Calculated properties

We ran LDA on a 2D form of CuBr (copper monobromide) and found that its ΔH_f is -0.40 eV per atom. When Sb (elemental antimony) (space group No. 221) is calculated with WC (remark: doubtful), the density of states within about 0.2 eV of the Fermi energy is 0.480 states/eV per atom. When a 2D form of BSb (boron antimonide) is calculated with PBE, the calculated E_g is 0.33 eV. When F4K2OTe (space group No. 63) (at 1.5 GPa) is calculated with r2SCAN (remark: doubtful), the hole effective mass m_h* harmonically averaged over directions is 6.098 m_0. We ran PBE on ZnSnO3 (zinc tin trioxide) (space group No. 161) (-3.6% biaxial strain in the (0001) plane) and found that its average volume per atom is 11.3 Å³/atom. When BN (boron nitride) (space group No. 216) (at 3 GPa) is calculated with r2SCAN, the length of lattice vector a is 3.604 Å, the ρ is 3.521 g/cm³ and the average nearest-neighbor distance ⟨d_NN⟩ is 1.561 Å. Experiment gives BN (cubic, zincblende, F-43m) at ambient pressure a density of 3.48 g/cm³ (theoretical density). Experiment gives BN (zinc blende, F-43m) a = 3.615 Å (high-pressure form). When CaMnO2 (space group No. 12) (-2.4% biaxial strain in the (001) plane) is calculated with PBE+U, the largest on-site spin moment is 4.287 μB. We ran rigid-ion Morse (force field) on ordered Mg0.5Zn0.5O (space group No. 6) (+1% biaxial strain in the (001) plane, other dimensions held) and found that its strain-induced change in total energy is 2.416 meV atom⁻¹ and its mean in-plane normal stress in the tension-positive convention is 4.083 GPa. We ran PBE on Bi2Ni3Sn2 (space group No. 8) and found that its ΔH_f is 0.02 eV per atom. When TiW (space group Cmmm) (-1% biaxial strain in the (001) plane) is calculated with PBE (remark: without LO-TO splitting), the top zone-centre optical mode is 234 cm⁻¹. We ran PBEsol on Cd2SeTe (space group Cm) (+2% biaxial strain in the (001) plane, other dimensions held) and found that its strain-induced change in total energy is 6.924 meV atom⁻¹ and its mean in-plane normal stress in the tension-positive convention is 1.913 GPa. When MgPbSe2 (space group No. 156) is calculated with LDA, the calculated E_g is 0.79 eV. When ordered Sn0.5Ge0.5N (space group No. 46) (+1% biaxial strain in the (001) plane) is calculated with PBEsol, the CBM effective mass is 0.26 m_0. When ordered Zr0.5Ti0.5O2 (space group No. 119) (-2% biaxial strain in the (001) plane) is calculated with PBE, the average volume per atom is 13.0 Å³/atom. We ran r2SCAN on Al6Co2RhRu3 (space group No. 65) (+0.8% biaxial strain in the (001) plane) and found that its length of lattice vector a is 5.889 Å, its b-axis lattice constant is 17.65 Å, its cell parameter along the c axis is 2.948 Å, its ρ is 7.431 g/cm³, its average nearest-neighbor distance ⟨d_NN⟩ is 2.531 Å and its d_min(Co–first shell) is 2.513 Å. We ran PBE on Mg2O3Zn (space group No. 164) and found that its calculated E_g^dir is 2.981 eV. We ran PBE+D3(BJ) on ordered PtTe0.5Se1.5 (space group No. 10) (+1% biaxial strain in the (001) plane) and found that its average volume per atom is 21.0 Å³/atom. When Sr2PbZrO6 (space group Fm-3m) is calculated with SCAN, the average volume per atom is 14.7 Å³/atom. When 1T-hafnium(IV) sulfide (space group No. 164) is calculated with PBE0, the calculated E_g^dir is 3.410 eV. When HfNb2NiO8 (space group No. 3) is calculated with PBE+U, the net magnetic moment μ is 0.17 μB/atom. We ran PBEsol on C3N5Nb8 (space group No. 38) (+1.5% uniaxial strain along [010]) and found that its length of lattice vector a is 2.963 Å, its b-axis lattice constant is 11.55 Å, its cell parameter along the c axis is 10.25 Å, its ρ is 8.040 g/cm³, its average nearest-neighbor distance ⟨d_NN⟩ is 2.229 Å and its d_min(Nb–first shell) is 2.225 Å. When Nb2O8TiV (space group No. 12) is calculated with r2SCAN+rVV10, the density of states within about 0.4 eV of the Fermi energy is 0.332 states/eV per atom, the spin polarization near E_F is 60.21 % and the largest on-site spin moment is 1.916 μB. When CsLiPb2Cl6 (space group P4/mmm) (at 3 GPa) is calculated with PBE, the length of lattice vector a is 5.447 Å, the cell parameter along the c axis is 11.06 Å, the ρ is 3.881 g/cm³, the average nearest-neighbor distance ⟨d_NN⟩ is 2.934 Å, the d_min(Pb–first shell) is 2.692 Å and the longest Pb–neighbour distance in the first coordination sphere is 2.838 Å. When α-quartz SiO2 (space group P3221) is calculated with HSE06, the calculated E_g^dir is 7.972 eV. In the lab, SiO2 (P42/mnm) shows an optical gap of 8.75 eV (single crystal, 290 K, optical absorption threshold). When AsGaMo6 (space group No. 200) is calculated with PET-OMAD-S (machine-learned potential), the VRH shear modulus G is 123.8 GPa, the E_VRH is 316.3 GPa, the C11 is 454.5 GPa, the C12 is 127.0 GPa and the C44 is 102.6 GPa. We ran PBEsol on PbSnHfRuO6 (space group F-43m) and found that its ΔH_f is -1.80 eV per atom. We ran optB88-vdW on ordered Ba0.5Sr0.5F2 (space group No. 166) and found that its C33 is 117.5 GPa, its C44 is 32.04 GPa, its Hill-averaged Poisson ratio is 0.325, its polycrystalline P-wave velocity is 5.011 km s⁻¹, its transverse sound velocity v_t of the polycrystalline aggregate is 2.550 km s⁻¹ and its θ_D^el is 325.5 K. We ran PBEsol on LiLa2FeO6 (space group R-3) (+2.4% biaxial strain in the (0001) plane) and found that its CBM effective mass is 1.17 m_0. When tetragonal lead(II) titanate (space group No. 99) (+3% biaxial strain in the (001) plane) is calculated with PBEsol, the average volume per atom is 12.7 Å³/atom. As measured, unstrained PbTiO3 (P4mm) has a volume of 12.67 Å³/atom (158 K, diffraction). When Ca2FeTeO6 (space group Fm-3m) is calculated with PBEsol, the average volume per atom is 12.3 Å³/atom. We ran GFN1-xTB (tight binding) on ZrS3 (space group P21/m) (+2% biaxial strain in the (001) plane) (remark: doubtful: it relaxed to a cell whose proportions differ from the given one's by over 8%) and found that its calculated E_g^dir is 1.183 eV. Experiment gives unstrained ZrS3 (ZrSe3 type, P21/m) a smallest direct gap of 2.57 eV (single crystal, E perpendicular to b, optical absorption). We ran PBE+U on LiNdNi6O8 (space group No. 25) and found that its length of lattice vector a is 5.664 Å, its b-axis lattice constant is 5.671 Å and its cell parameter along the c axis is 5.688 Å.